Simulation summary

At the DFT-PBE level, SnC [P63mc] shows a VRH shear modulus G of 85.52 GPa, a VRH-averaged elastic modulus E of 208.3 GPa, an elastic tensor component C11 of 246.6 GPa, an elastic tensor component C12 of 75.08 GPa and an elastic tensor component C13 of 47.01 GPa.
At the GW (G0W0@PBE) level, wurtzite SiC (+2% (0001) biaxial strain) shows a calculated Eg (direct) of 4.696 eV. In experiments on unstrained SiC (cubic, F-43m), the smallest direct gap is 6.0 eV (300 K).
At the DFT-PBE level, ScAuSn [F-43m, #216] (using the LuAuSn cell parameters) (remark: doubtful: the gap is so narrow that the bands may be crossed or inverted) shows a calculated bandgap of 0.11 eV.
According to r2SCAN+D4, InTe [P6₃/mmc, #194] (-0.8% [11-20] uniaxial strain) has a calculated bandgap of 0.50 eV. When InTe (P63/mmc) is measured, the band gap is 1.8 eV (film, 2 layers, scanning tunnelling spectroscopy).